Pb$_2$Ti$_3$O$_8$ (C2/m), (110) facet, top layer O, then O and Pb, from the bulk band edges / r2SCAN+rVV10 / EA 3.23 eV
NH$_4$AlF$_4$ (P4$_2$/mbc), (102) facet, top layer half a plane of F, then HF$_2$, half a plane of F and 3 H, from the bulk band edges / hybrid DFT (HSE06) / EA 0.98 eV
Nb$_2$Ir$_2$InSb (I$\bar{4}$2d), (101) facet, top layer Ir, then NbSb, from the bulk band edges / hybrid DFT (HSE06) / EA 3.59 eV
KTeOF3 (P21), (20-1) surface, ending in half a plane of F over K, Te, half a plane of F and O2F2, from the bulk band edges / DFT (r2SCAN) / EA 2.30 eV
tetragonal Rb$_2$KScF$_6$, (001) facet, top layer half a plane of Rb, then F, from the bulk band edges / DFT (r2SCAN) / EA -0.71 eV
BaSiN$_2$ (Cmce), (021) facet, top layer SiN$_2$, then Ba, from the bulk band edges / DFT (r2SCAN) / EA 0.43 eV
B (Pnnm), (011) facet, top layer B, then B, B and B, from the bulk band edges / hybrid DFT (HSE06) / EA 3.17 eV
stannite Cu$_2$MnSnSe$_4$ (I$\bar{4}$2m), (001) facet, top layer half a plane of Cu, then 2 Se, pattern: 2 of 2 that end so, from the bulk band edges / DFT (r2SCAN) / EA 4.77 eV
CsCl-type BaS, (211) facet, top layer half a plane of BaS, then BaS, from the bulk band edges / r2SCAN+rVV10 / EA 2.29 eV; vs experimental value: BaS (cubic, Fm-3m): electron affinity 0.84 eV (800 K)
ordered Hg$_{0.5}$Cd$_{0.5}$Te (Pmn2$_1$), (110) facet, top layer HgCdTe$_2$, then HgCdTe$_2$, from the bulk band edges / hybrid DFT (HSE06) / EA 4.75 eV
MgP$_4$ (P2$_1$/c), (001) facet, top layer Mg, then P, from the bulk band edges / DFT (r2SCAN) / EA 3.32 eV
K$_4$(H$_6$TeO$_6$)(P$_4$O$_{12}$)·2H$_2$O (C2/c), (11$\bar{1}$) facet, top layer H (out of HOP), then O (out of KH$_2$O), O (out of TeO$_2$), KH$_2$ (out of KH$_2$O), 2 O (out of HO$_3$), OP (out of HOP), half a plane of H, H, K (out of KHO) and O, from the bulk band edges / hybrid DFT (HSE06) / EA 2.18 eV
Ag2Ga2TeSe3 (C2), (110) surface, ending in Ag over Se, from the bulk band edges / hybrid DFT (HSE06) / EA 4.14 eV
TiO(SO$_4$) (Pnma), (001) facet, top layer O, then Ti, from the bulk band edges / DFT (r2SCAN) / EA 4.41 eV
zinc-blende CdSe (F-43m), (100) surface, ending in half a plane of Cd over Se, from the bulk band edges / r2SCAN+rVV10 / EA 4.65 eV; vs experimental value: CdSe (P63mc): electron affinity 4.87 eV (photoemission ionisation energy minus band gap)
LiSCN (Pnma), (111) facet, top layer S (out of LiS), then LiN, S, C, C and LiN, from the bulk band edges / DFT (r2SCAN) / EA 2.13 eV
K4CdCl6 (R-3c), (10-11) surface, ending in K over Cl, from the bulk band edges / r2SCAN+rVV10 / EA 1.94 eV
WO3 (R-3c), (11-26) surface, ending in half a plane of O over half a plane of W, half a plane of O and O, from the bulk band edges / hybrid DFT (HSE06) / EA 7.03 eV; vs experimental value: WO3 (P21/c): electron affinity 6.4 eV
ordered Hf$_{0.875}$Zr$_{0.125}$O$_2$ (I$\bar{4}$m2), (101) facet, top layer 2 O, then 2 O and 4 Hf, from the bulk band edges / hybrid DFT (HSE06) / EA 2.01 eV
Sr$_2$GaNbO$_6$ (I4/m), (001) facet, top layer Sr$_2$O$_2$, then GaNbO$_4$, from the bulk band edges / hybrid DFT (HSE06) / EA -0.01 eV
C$_4$H$_{14}$F$_2$N$_2$O$_{10}$P$_2$U$_2$ (P$\bar{1}$), (10$\bar{2}$) facet, top layer OF, then 2 H, from the bulk band edges / r2SCAN+rVV10 / EA 4.51 eV
Lu$_2$Cu(SO$_4$)$_2$(TeO$_3$)$_2$ (P$\bar{1}$), (010) facet, top layer O, then 2 O, from the bulk band edges / hybrid DFT (HSE06) / EA 3.63 eV
Ba2La2Co4O11 (Pmmm), (001) surface, ending in 2 O over Ba, from the bulk band edges / DFT (r2SCAN) / EA 2.55 eV
BaCu$_2$GeS$_4$ (P3$_1$21), (10$\bar{1}$0) facet, top layer half a plane of S, then Ge, from the bulk band edges / DFT (r2SCAN) / EA 3.27 eV